Relaxed structures from a DFT study of Au on Bi's site in Bi2Se3 (R-3m)

They can include metastable forms and reference structures, such as a clean host or a free molecule. Learned potentials proposed many of the starting structures, and made any amorphous part.

A periodic cell (AuBi19Se30, charge -1, net moment 1 μB), relaxed in DD-RSH-CAM:
50
Lattice="-10.3616 3.5894 0 -4.1447 -4.7858 -9.76 -6.217 -5.9823 9.76" pbc="T T T"
Bi -12.456 -2.382 -7.852
Bi -8.292 -2.372 -7.847
Se -14.518 -3.581 -6.283
Se -10.369 -3.526 -6.302
Se -6.205 -3.531 -6.305
Se -12.416 0.055 -6.329
Se -16.618 -4.789 -3.475
Se -12.43 -4.794 -3.48
Se -14.49 -1.213 -3.459
Se -8.288 -4.761 -3.426
Se -10.296 -1.236 -3.378
Se -6.228 -1.249 -3.426
Bi -14.536 -5.969 -1.95
Bi -18.7 -5.988 -1.9
Bi -10.383 -5.984 -1.931
Bi -6.204 -6.001 -1.918
Bi -12.44 -2.418 -1.89
Bi -4.139 -2.413 -1.902
Bi -8.256 -2.417 -1.845
Bi -10.36 1.181 -1.84
Se -14.501 -3.733 -0.135
Se -16.585 -7.188 -0.029
Se -12.448 -7.192 -0.04
Se -8.284 -7.172 -0.024
Se -10.362 -3.597 0.004
Se -8.312 0.013 0.03
Se -4.157 -0.006 -0.001
Se -6.049 -3.678 0.141
Se -12.59 -0.11 0.138
Au -14.497 -1.178 1.741
Bi -10.362 -8.343 1.907
Bi -8.225 -4.77 1.936
Bi -16.55 -4.738 1.885
Bi -12.446 -4.747 1.893
Bi -10.393 -1.2 1.931
Bi -6.146 -1.21 2.023
Bi -2.152 -1.209 2.013
Se -5.992 -5.867 3.255
Se -12.642 -2.291 3.253
Se -14.505 -5.951 3.443
Se -10.361 -5.959 3.446
Se -8.283 -2.403 3.498
Se -4.139 -2.211 3.573
Se -10.417 -3.714 6.243
Se -8.276 -7.233 6.314
Se -14.578 -3.636 6.335
Se -6.243 -3.603 6.286
Bi -8.334 -4.797 7.808
Bi -12.442 -4.801 7.851
Se -6.225 -5.966 9.742

A periodic cell (AuBi19Se30, charge -2), relaxed in DD-RSH-CAM:
50
Lattice="-10.3616 3.5894 0 -4.1447 -4.7858 -9.76 -6.217 -5.9823 9.76" pbc="T T T"
Bi -12.443 -2.404 -7.898
Bi -8.279 -2.38 -7.887
Se -10.35 -3.577 -6.374
Se -6.212 -3.576 -6.376
Se -12.434 0.006 -6.382
Se -14.512 -3.588 -6.34
Se -16.577 -4.779 -3.465
Se -12.436 -4.784 -3.469
Se -14.522 -1.206 -3.47
Se -6.217 -1.231 -3.458
Se -8.292 -4.787 -3.442
Se -10.395 -1.213 -3.441
Bi -18.671 -6.014 -1.965
Bi -10.369 -5.977 -1.946
Bi -6.198 -5.972 -1.903
Bi -14.513 -5.92 -1.898
Bi -12.433 -2.379 -1.918
Bi -8.235 -2.419 -1.865
Bi -4.155 -2.414 -1.906
Bi -10.423 1.141 -1.887
Se -16.584 -7.195 -0.052
Se -12.439 -7.19 -0.05
Se -14.526 -3.628 -0.077
Se -12.417 -0.004 -0.052
Se -8.292 -7.18 -0.041
Se -10.377 -3.59 -0.037
Se -6.242 -3.587 -0.045
Se -8.278 0.01 -0.047
Se -4.142 0.007 -0.033
Bi -10.359 -8.366 1.86
Bi -8.22 -4.807 1.909
Bi -16.551 -4.732 1.889
Bi -12.445 -4.711 1.904
Bi -10.418 -1.221 1.901
Bi -6.183 -1.248 1.9
Bi -2.102 -1.235 1.881
Au -14.567 -1.133 3.114
Se -14.503 -5.951 3.43
Se -10.369 -5.968 3.384
Se -8.268 -2.396 3.421
Se -6.331 -6.065 3.496
Se -12.336 -2.429 3.464
Se -4.122 -2.216 3.491
Se -8.327 -7.223 6.304
Se -14.507 -3.591 6.261
Se -10.353 -3.63 6.274
Se -6.227 -3.594 6.268
Bi -12.455 -4.768 7.783
Bi -8.324 -4.783 7.795
Se -16.554 -2.39 9.717

A periodic cell (AuBi19Se30, charge +4), relaxed in DD-RSH-CAM with forces of up to 0.11 eV/Å left:
50
Lattice="-10.3616 3.5894 0 -4.1447 -4.7858 -9.76 -6.217 -5.9823 9.76" pbc="T T T"
Bi -12.416 -2.466 -7.799
Bi -8.245 -2.471 -7.736
Se -10.311 -3.65 -6.262
Se -6.18 -3.659 -6.278
Se -14.51 -3.631 -6.307
Se -12.429 -0.063 -6.293
Se -16.532 -4.806 -3.514
Se -8.283 -4.774 -3.457
Se -14.504 -1.208 -3.46
Se -10.305 -1.239 -3.51
Se -6.191 -1.192 -3.483
Se -12.374 -4.737 -3.432
Bi -18.558 -6.032 -1.965
Bi -14.455 -5.935 -1.992
Bi -8.302 -2.354 -2.016
Bi -12.458 -2.313 -1.96
Bi -10.232 1.208 -1.962
Bi -6.263 -6.049 -1.948
Bi -10.327 -5.852 -1.806
Bi -4.251 -2.478 -1.817
Se -12.262 0.147 -0.216
Se -8.296 0.001 -0.053
Se -20.701 -7.18 -0.004
Se -12.385 -7.209 -0.045
Se -8.267 -7.188 0.003
Se -10.198 -3.772 0.035
Se -4.09 -0.014 -0.034
Se -16.559 -7.041 0.105
Se -5.93 -3.677 0.072
Se -14.527 -3.293 0.172
Au -14.51 -1.171 1.553
Bi -2.045 -1.238 1.835
Bi -10.454 -1.095 1.848
Bi -10.359 -8.428 1.936
Bi -16.638 -4.947 1.858
Bi -12.596 -4.776 1.907
Bi -6.245 -1.238 1.927
Bi -8.46 -4.808 2.12
Se -4.17 -2.771 3.108
Se -12.832 -2.211 3.108
Se -8.38 -2.332 3.403
Se -14.53 -6.014 3.474
Se -10.501 -5.922 3.497
Se -6.775 -5.702 4.778
Se -8.162 -7.062 6.127
Se -6.23 -3.837 6.091
Se -14.299 -3.555 6.211
Se -10.327 -3.499 6.331
Bi -12.413 -4.804 7.763
Bi -8.361 -4.739 8.047

A periodic cell (AuBi19Se30, charge +3, net moment 1 μB), relaxed in DD-RSH-CAM:
50
Lattice="-10.3616 3.5894 0 -4.1447 -4.7858 -9.76 -6.217 -5.9823 9.76" pbc="T T T"
Bi -12.423 -2.462 -7.8
Bi -8.235 -2.462 -7.767
Se -6.2 -3.656 -6.29
Se -14.518 -3.638 -6.31
Se -10.32 -3.637 -6.29
Se -12.437 -0.043 -6.286
Se -16.525 -4.783 -3.461
Se -10.303 -1.253 -3.489
Se -14.507 -1.22 -3.456
Se -6.197 -1.17 -3.498
Se -12.385 -4.757 -3.433
Se -8.278 -4.756 -3.427
Bi -18.577 -6.021 -1.97
Bi -14.441 -5.963 -1.973
Bi -8.289 -2.348 -1.986
Bi -10.33 1.223 -1.958
Bi -6.242 -6.005 -1.892
Bi -4.165 -2.434 -1.904
Bi -12.44 -2.344 -1.94
Bi -10.323 -5.84 -1.785
Se -12.279 0.112 -0.187
Se -12.406 -7.201 -0.019
Se -8.285 -7.184 0.029
Se -10.254 -3.751 -0.018
Se -8.3 0.02 -0.039
Se -4.096 -0.009 -0.031
Se -16.594 -7.022 0.088
Se -6.003 -3.737 0.196
Se -14.526 -3.308 0.193
Au -14.519 -1.189 1.595
Bi -2.051 -1.23 1.824
Bi -10.358 -8.376 1.932
Bi -16.631 -4.942 1.88
Bi -12.535 -4.802 1.9
Bi -6.237 -1.253 1.89
Bi -10.452 -1.11 1.859
Bi -8.318 -4.773 2.22
Se -4.157 -2.759 3.113
Se -12.784 -2.206 3.12
Se -8.367 -2.297 3.446
Se -14.528 -6.011 3.461
Se -10.466 -5.929 3.522
Se -6.539 -5.574 4.443
Se -6.263 -3.881 5.987
Se -14.332 -3.548 6.228
Se -8.35 -7.198 6.269
Se -10.356 -3.52 6.314
Bi -12.445 -4.805 7.769
Bi -8.349 -4.842 7.909
Se -16.566 -2.396 9.739
